1. hexagonal NaCaP [P-62m, No. 189]: r2SCAN meta-GGA formation energy -1.0 eV per atom
2. trigonal CsK2Br3 [P-3m1, No. 164]: WC volume 39 Å³ per atom
3. tetragonal ordered CdS0.4Te0.6 [I-4m2, No. 119]: r2SCAN meta-GGA density 5.413 g/cm³, mean distance to the nearest neighbour 2.701 Å, lattice constant a 4.482 Å, lattice constant c 30.82 Å, mean distance from the Cd site to its 4 nearest neighbours 2.725 Å
4. HgZnSi2Bi4 [I-4]: SevenNet-l3i5 (machine-learned potential) shear modulus (Hill average) 8.79 GPa, Young's modulus (Hill average) 24.43 GPa, elastic constant C11 45.52 GPa, elastic constant C12 35.46 GPa, elastic constant C13 31.93 GPa, elastic constant C33 43.71 GPa
5. orthorhombic IrGe [Pnma, No. 62]: r2SCAN-L volume 16 Å³ per atom [measured: volume = 15.37 Å³/atom (diffraction)]
6. CdI2-type GeI2 [P-3m1, No. 164], -0.75% biaxial strain parallel to (0001): r2SCAN+rVV10 volume 35 Å³ per atom [measured: unstrained GeI2 (P-6m2): volume = 32.94 Å³/atom (diffraction)]
7. cubic Sc2ZnIn [Fm-3m, No. 225], at the lattice parameters of Sc2ZnAl: LAK density of states within about 0.2 eV of the Fermi level 0.647 states/eV per atom, mean Fermi velocity 3.288 10⁵ m/s
8. SrCrO4 [I41/amd], on the lattice of CaCrO4: B3LYP calculated smallest direct gap 3.990 eV
9. orthorhombic ordered Sc0.25In0.5Al0.25N [Amm2, No. 38], at 5 GPa: r2SCAN meta-GGA longest distance from Al to its first shell of neighbours 1.963 Å, change in volume -3.001 %
10. orthorhombic Nb3Ti2Mo [Amm2, No. 38]: r2SCAN+D3(BJ) density of states within about 0.2 eV of the Fermi level 1.502 states/eV per atom
11. orthorhombic LiGaSeS [I212121, No. 24], -0.75% biaxial strain parallel to (001): DFT (PBEsol) lowest optical phonon at the zone centre (negative if imaginary) 82.25 cm⁻¹, mean electronic relative permittivity 5.571, long-wavelength refractive index (mean over directions) 2.360
12. Rh3Ru [Pm-3m], on the lattice of Rh3Co: HSE06 hybrid DFT (remark: without LO-TO splitting) highest zone-center phonon frequency 234 cm⁻¹
13. wurtzite BeTe [P63mc, No. 186], +1.2% biaxial strain parallel to (0001): MS2 calculated band gap 2.5 eV [measured: unstrained BeTe (zinc blende, F-43m): band gap = 2.8 eV (300 K, indirect, optical reflection)]
14. hexagonal HfPdGe [P63mc, No. 186]: MVS density of states within about 0.2 eV of the Fermi level 0.244 states/eV per atom
15. hexagonal BaCaOS [P63mc, No. 186]: DFT (PBEsol) (remark: doubtful) hole mass (harmonic mean over directions) 2.483 m_e
16. tetragonal ZrTi2GeO8 [I-4, No. 82]: HSE06 hybrid DFT density 5.394 g/cm³, mean distance to the nearest neighbour 1.852 Å, lattice constant a 4.832 Å, mean distance from the Ti site to its first shell of neighbours 2.016 Å